Q: What does r²SCAN give for Co2PdAu6 (C2/m)?
A: The calculated energy band gap is 0.00 eV.

Q: What does HSE12 give for trigonal ordered NbSe₀.₂₅S₁.₇₅ (P3m1)?
A: The calculated energy band gap is 0.00 eV.

Task: estimate the PBEsol result for orthorhombic TiTaMo₂ (Cmcm).
Answer: calculated energy band gap 0.00 eV

Q: What does MS-B86bl give for the (110) surface of VPd2Au2 (I4/mmm) (7.8 Å film)?
A: The calculated energy band gap is 0.00 eV.

Q: What does HLE16 give for the orthorhombic ordered In₀.₂Ga₀.₈Sb (100) surface (Imm2) (6.6 Å thick film)?
A: The calculated energy band gap is 0.90 eV.

Q: What does HSE06 give for the tetragonal TaNi (001) surface (P4/nmm) (17.3 Å thick film)?
A: The calculated energy band gap is 0.00 eV.

Task: estimate the WC result for the tetragonal MgSc₂Hf (110) surface (P4/mmm) (9.0 Å thick film).
Answer: calculated energy band gap 0.00 eV

Q: What does HSEsol give for rhombohedral Co₂Cu₂Al (R-3m)?
A: The calculated energy band gap is 0.00 eV.

Task: estimate the HSE06 result for the orthorhombic SrZnOTe (100) surface (Cmc2₁) (8.5 Å thick film).
Answer: calculated energy band gap 3.14 eV

Q: What does HSE06 give for hexagonal GdPdAl?
A: The calculated energy band gap is 0.00 eV.

Task: estimate the PBEsol+DMFT result for Ta5WRu4 (P4/mmm).
Answer: calculated energy band gap 0.00 eV

Task: estimate the HSE06 result for the tetragonal VRh₈ (110) surface (I4/mmm) (11.3 Å thick film).
Answer: calculated energy band gap 0.00 eV

Q: What does HSE06 give for trigonal Be₃ZnCd₂Se₃Te₃ (P31m)?
A: The calculated energy band gap is 2.34 eV.

Q: What does r2SCAN+SOC give for the hexagonal Rh₃Sn (10-10) surface (P6₃/mmc) (4.8 Å thick film)?
A: The calculated energy band gap is 0.00 eV.

Task: estimate the HSE06 result for monoclinic Ca₂LaCu₄Ga₂ (C2/m).
Answer: calculated energy band gap 0.00 eV

Q: What does HISS give for the tetragonal ScHfCo₂ (110) surface (P4/mmm) (8.8 Å thick film)?
A: The calculated energy band gap is 0.00 eV.

Task: estimate the r2SCAN+rVV10 result for the hexagonal ScMoC₂ (11-20) surface (P6₃/mmc) (4.7 Å thick film).
Answer: calculated energy band gap 0.00 eV

Q: What does rev-vdW-DF2 give for a two-dimensional structure of monoclinic SnSSe (P2/m) (2 monolayers)?
A: The calculated energy band gap is 0.75 eV.
Experiment gives SnSSe (alloy, P-3m1) a band gap of 1.59 eV (nanostructure, diffuse reflectance).

Q: What does HISS give for the tetragonal Ag₂GaBS₄ (100) surface (I-4) (5.5 Å thick film)?
A: The calculated energy band gap is 3.02 eV.

Task: estimate the HSE06 result for the (001) surface of In2Al (C2/c) (13.3 Å film).
Answer: calculated energy band gap 0.00 eV

Task: estimate the HSE06 result for the orthorhombic VNi₃ (100) surface (Pmmn) (8.1 Å thick film).
Answer: calculated energy band gap 0.00 eV

Q: What does r2SCAN+SOC give for orthorhombic VRh₅ (Cmmm)?
A: The calculated energy band gap is 0.00 eV.

Q: What does vdW-DF2 give for the (100) surface of Be2SnGeP4 (I-4) (13.2 Å film) (remark: doubtful: the cells may differ in a second way, such as a distortion that only some of them made, so their differences needn't come from the stated change)?
A: The calculated energy band gap is 0.21 eV.

Task: estimate the HISS result for a (110) film of Mg4AgIn5 (about 9 Å thick, with Ga for the outermost In).
Answer: calculated energy band gap 0.00 eV